Simulation summary

Formula & Symmetry & Method & Remark & Calculated band gap [eV] & experimental value \\
\hline
NiMg$_{2}$O$_{3}$ & C2/m, monoclinic & HSE & - & 5.35 & - \\
RuCrCuO$_{6}$ & P-31c, trigonal & HSE & - & 0.42 & - \\
AuCsCl$_{2}$ & P6$_{3}$/mmc, hexagonal & HSE & - & 4.98 & - \\
CdLaKCl$_{6}$ & P-31c, trigonal & HSE & - & 5.80 & - \\
Na4Np3PuTe8 & R-3m & HSE & - & 1.26 & - \\
YZnF5 & C2/c & HSE & - & 7.71 & - \\
TiCe$_{3}$K$_{4}$S$_{8}$ & R-3m, rhombohedral & HSE & - & 2.15 & - \\
C$_{9}$H$_{17}$NO$_{3}$ & P-1, triclinic & HSE & - & 6.23 & - \\
C$_{3}$H$_{4}$N$_{4}$ & P2$_{1}$/c, monoclinic & HSE & - & 3.54 & - \\
C$_{15}$H$_{12}$N$_{2}$O$_{2}$S & P2$_{1}$, monoclinic & HSE & - & 3.70 & - \\
Zr3CNS & P-3m1 & r²SCAN & - & 0.00 & - \\
Ni3Rh4Ge & I4/mmm & HSE & - & 0.00 & - \\
YWGe3 & P63/mmc & r²SCAN & - & 0.00 & - \\
NiAgNa$_{2}$F$_{6}$ & P2$_{1}$/c, monoclinic & HSE & - & 1.80 & - \\
Co$_{3}$(SeO$_{3}$)$_{3}$·H$_{2}$O & P-1, triclinic & HSE & - & 4.32 & - \\
NiNa$_{2}$F$_{4}$ & Pbca, orthorhombic & r2SCAN+U & - & 5.18 & - \\
UO$_{2}$At & Cmcm, orthorhombic & HSE & - & 1.20 & - \\
Ta$_{2}$Ba$_{3}$S$_{7}$ & Cmmm, orthorhombic & HSE & - & 0.00 & - \\
Sn$_{2}$Ag$_{2}$Ba$_{3}$ & C2/m, monoclinic & HSE & - & 0.00 & - \\
ZrP$_{2}$Se$_{7}$ & Fddd, orthorhombic & HSE & - & 1.74 & - \\
TbScO3 & Pnma & GW (G0W0@r2SCAN) & 4f levels left out & 7.16 & TbScO3 (Pnma): band gap = 5.61 eV (film, ellipsometry) \\
Na2U2SnSe6 & C2/m & HSE & - & 1.74 & - \\
Pd$_{2}$Sr$_{3}$Ge$_{3}$ & Cmcm, orthorhombic & r²SCAN & - & 0.00 & - \\
KSrLaCl6 & P-31c & r2SCAN+rVV10 & - & 5.19 & - \\